First-principles data

1. WTaS$_3$Se (space group P3m1), in the WReS$_3$Se lattice: DFT (PBE) DOS near E$_F$ (about ±0.2 eV) 0.405 states/eV per atom
2. hexagonal WC, at 8 GPa: DFT (PBEsol) V/N 10 Å3/atom [measured: WC (P-6m2) at ambient pressure: volume = 10.32 Å³/atom (diffraction)]
3. Pt8In2Te (space group P4/mmm), -4.5% biaxial strain in the (001) plane: WC+SOC DOS near E$_F$ (about ±0.4 eV) 0.491 states/eV per atom
4. LaLuO$_3$ (space group P2$_1$/m): DFT (PBEsol) static relative permittivity 21 [measured: LaLuO3 (perovskite, Pnma): static permittivity = 22 (single crystal)]
5. Li2TaNbO6 (space group R3), +2% uniaxial strain along [0001], other dimensions held: DFT (PBE) reciprocal of the direction-averaged inverse hole effective mass 1.843 m0, energy difference ΔE with respect to the unstrained lattice 2.952 meV/atom, uniaxial tensile stress (negative in compression) 4.310 GPa
6. HgZnSSe (space group R3m), +2% (0001) biaxial strain: Stillinger-Weber (force field) V/N 24 Å3/atom
7. PbSi$_5$Ge$_6$ (space group C2): DFT (PBEsol) lowest q = 0 optical phonon frequency ν$_{opt}$ (minus sign if imaginary) 55.93 cm-1
8. CdHgS2 (space group P3m1), +1.5% biaxial strain in the (0001) plane: Stillinger-Weber (force field) (remark: without LO-TO splitting) highest optical phonon frequency at Γ 363 cm-1
9. ordered Hf$_{0.5}$Ti$_{0.5}$O$_2$ (space group Cmmm): MACE-MPA-0 (machine-learned potential) lowest q = 0 optical phonon frequency ν$_{opt}$ (minus sign if imaginary) -188.2 cm-1
10. InAl$_5$N$_6$ (space group P3m1): DFT (PBEsol) reciprocal of the direction-averaged inverse hole effective mass 0.778 m0
11. Ta$_5$MoC$_6$ (space group C2/m), shear strain of +5.4% between the [010] and [001] directions: DFT (PBEsol) mean nearest-neighbour (NN) spacing 2.175 Å, minimum first-shell coordination distance d$_{min}$ of Mo 2.171 Å, largest Mo–ligand distance in the first coordination shell 2.249 Å
12. Hf$_2$SnGeO$_8$ (space group Cmm2): WC formation enthalpy -2.7 eV atom⁻¹